DFT results

Task: estimate the PBE result for a thin (001)-oriented layer of TaInO4 (approximately 8 Å thick, with Se on the outermost O sites).
Answer: ionization energy 5.84 eV

Task: estimate the LDA result for the (11-20) surface of GaAlNAs (P3m1) (7.0 Å film).
Answer: ionization energy 5.02 eV

Q: What does PBEsol+D3(BJ) give for rock-salt ZnO (001) (#225) (film thickness 10.7 Å)?
A: The ionization energy is 4.85 eV.
As measured, ZnO (P63mc) has an ionisation energy of 7.3 eV (n-type, photoelectric emission).

Task: estimate the PBE+D3(BJ) result for GaP (110) (film thickness 3.8 Å).
Answer: ionization energy 5.58 eV
Measurements on it find an ionisation energy of 6.01 eV ((110) face).

Q: What does r2SCAN give for an isolated sheet of Ga3In3Se4Te2 (remark: doubtful)?
A: The ionization energy is 5.82 eV.

Q: What does rev-vdW-DF2 give for an isolated sheet of BiSrS2F (#129) (1 ML)?
A: The ionization energy is 5.40 eV.

Task: estimate the HSE06+D3(BJ) result for InLiTe2 (11-20) (#156) (film thickness 6.8 Å).
Answer: ionization energy 5.97 eV

Task: estimate the LDA result for AlN (11-20) (film thickness 9.3 Å).
Answer: ionization energy 6.04 eV
In experiments on AlN (P63mc), the ionisation energy is 9.5 eV (air-exposed epitaxial film, unchanged after sputter and anneal, synchrotron ARUPS).

Q: What does HSE06@PBE give for Cd2SSe (11-20) (#156) (film thickness 8.4 Å)?
A: The ionization energy is 6.58 eV.

Q: What does r2SCAN+D3(BJ) give for an isolated sheet of HgI2-type ZnCl2 (5-layer-thick film)?
A: The ionization energy is 8.03 eV.

Task: estimate the HSE06 result for an isolated sheet of Ge4TeSe3.
Answer: ionization energy 4.57 eV

Task: estimate the HSE06 result for an isolated sheet of MoTe2.
Answer: ionization energy 5.23 eV

Q: What does LDA give for InAgTe2 chalcopyrite (110) (film thickness 4.5 Å)?
A: The ionization energy is 5.59 eV.

Task: estimate the vdW-DF-C09 result for the (100) surface of YNbO4 (P21) (15.3 Å film).
Answer: ionization energy 6.71 eV

Q: What does HSEsol give for the (010) surface of Li4GeSiS6 (Cm) (11.8 Å film)?
A: The ionization energy is 6.75 eV.

Task: estimate the B3LYP result for the (100) surface of HfTiO4 (C2/m) (12.2 Å film).
Answer: ionization energy 6.80 eV